DFT results

ordered Sn0.75Ge0.25O2 (space group Immm), Ga replacing Sn (Ga_Sn) (site 1 of 2), 1 in every 6 substituted by DFT (LDA) (remark: doubtful: it includes the strain energy of another functional's geometry) → substitution energy 1.65 eV
NbTiPb2O6 (space group P4/mmm), neutral vacant O site (Va_O) (next to 2 Nb), 30-atom supercell, referenced to the pure elements by MACE-MPA-0 (machine-learned potential) → defect formation enthalpy ΔHf 5.01 eV
InAlAg2Te4 (space group C2) by RPBE → computed band gap 0.72 eV
TiGeO4 (space group Cmmm), In replacing Ge (In_Ge), dopant: In, 25% by DFT (LDA) → computed maximum gap around the Fermi energy 1.494 eV, computed HOMO-LUMO energy gap ΔEHL 0.000 eV
PtHfSe4 (space group C2/m), 2D form, 1 monolayer by HSE06@PBE → electron affinity χ 4.32 eV
HfScSi (space group P6_3/mmc), (11-20) face, 9.3 Å thin film by DFT-PBEsol → surface energy 1.50 J m-2
ordered Sc0.5Al0.5N (space group P4/mmm) by vdW-DF2 → Debye temperature derived from elastic moduli 906.4 K
Ni (space group Fm-3m), (111) surface, 10.2 Å film by DFT-PBE → density of states N(E) averaged over approximately EF ± 0.2 eV 1.798 states/eV per atom, DOS spin polarization near EF -80.97 %, maximum local spin moment 0.662 Bohr magnetons
VHfSi4 (space group Amm2), (010) face, 5.4 Å thin film by DFT-PBE → surface energy 1.79 J m-2
rhombohedral GST124 by MACE-MPA-0 (machine-learned potential) → atomic volume 30.4 Å³ per atom
ZrTe2 (space group P-3m1), sheet, 2 layers by DFT (LDA) → energy of cleavage 0.31 J m-2
cubic barium zirconate by MACE-MPA-0 (machine-learned potential) → G_VRH 85.45 GPa, isotropic Young's modulus in the Voigt–Reuss–Hill (VRH) scheme 215.3 GPa, C11 285.0 GPa, C12 81.84 GPa, C44 76.11 GPa, Poisson's ratio (Voigt–Reuss–Hill average) 0.260 [experiment: shear modulus = 97.2 GPa (polycrystal, 96% dense, 298 K), Young's modulus = 240.5 GPa (polycrystal, 96% dense, 298 K), Poisson's ratio = 0.31]
Pt6Se5STe6 (space group P31m) by PBE+D3(BJ) → atomic volume 21.5 Å³ per atom
greenockite (cadmium sulfide), (10-10) face, 14.6 Å thin film by HSE06@PBE → computed band gap 2.21 eV [experiment: bulk CdS (P63mc): band gap = 2.45 eV (298 K)]
InGa4P3As2 (space group R3m), (11-20) surface, 6.0 Å film by MACE-MPA-0 (machine-learned potential) → surface energy 0.60 J m-2
TiSiGe (space group C2/m), (100) surface, 20.6 Å film by DFT-r2SCAN → work function 4.19 eV
rock-salt SrO (space group Fm-3m), (110) surface, 5.4 Å film by DFT (LDA) → ionization potential 3.16 eV
ordered In0.75Ga0.25Te (space group P3m1), Cd replacing In (Cd_In) (site 2 of 3), dopant: Cd, 8.33% by r2SCAN+D3(BJ) (remark: doubtful: the moment doesn't fit the electron count, so bands are partly filled on this k-mesh) → computed HOMO-LUMO energy gap ΔEHL 0.000 eV
rock salt rubidium hydride, (001) face, 11.9 Å thin film by HSE06@PBE → computed band gap 3.53 eV [experiment: bulk RbH (Fm-3m): band gap = 4.91 eV (powder, optical transmission)]
MoW2Ta2 (space group R3m), Ti replacing Mo (Ti_Mo), 1 in every 7 substituted by DFT-PBEsol → substitution energy 0.38 eV
silicon ditelluride (space group P-3m1), 2D form, 3L by DFT (LDA) → work function 5.03 eV
wolframite-type ScTaO4 (space group P2/c) by DFT-PBE → average distance from Ta to its 6 nearest neighbors 2.020 angstrom
Cd3ZnCl6Br2 (space group P3m1) by HSE06@PBE → computed band gap 3.98 eV
Zr4CaSrBa2O12 (space group I4/mmm) by DFT-PBE → E_f -3.24 eV/atom
Ni2GaBi (space group Pmn21), (100) surface, 8.1 Å film by vdW-DF-C09 → work function 4.28 eV
Bi4SeS4Te (space group Cm) by PBE+D3 → conduction-band effective mass 0.19 m₀
Mg3Pb2SnSe6 (space group C2/m) by DFT-PBE (remark: doubtful) → average high-frequency dielectric constant 11.25, n_avg (long-wavelength limit, mean over directions) 3.354
antimony telluride (space group Pnma), neutral vacant Sb site (Va_Sb) (7-fold site), 40-atom host supercell, Te-rich regime by PBE+D3(BJ) → defect formation enthalpy ΔHf 1.70 eV
AlY2ScO6 (space group P-6m2), (11-20) face, 3.5 Å thin film by DFT-r2SCAN → mean NN distance 1.947 angstrom, separation of the film's two opposite outermost atomic planes 2.286 angstrom, minimum distance between any two atoms 1.773 angstrom
GeSiO4 (space group Cmmm), under +2% of biaxial strain in the (001) plane ({001} on the underlying tetragonal axes) by rSCAN → computed maximum gap around the Fermi energy 3.549 eV, computed HOMO-LUMO energy gap ΔEHL 3.549 eV
cubic antiperovskite SnCa3O, neutral vacant Sn site (Va_Sn), 35-atom supercell, referenced to the pure elements by MACE-MPA-0 (machine-learned potential) → defect formation enthalpy ΔHf 3.92 eV
GaIn3Te2Se2 (space group C2) by MACE-MPA-0 (machine-learned potential) → atomic volume 31.9 Å³ per atom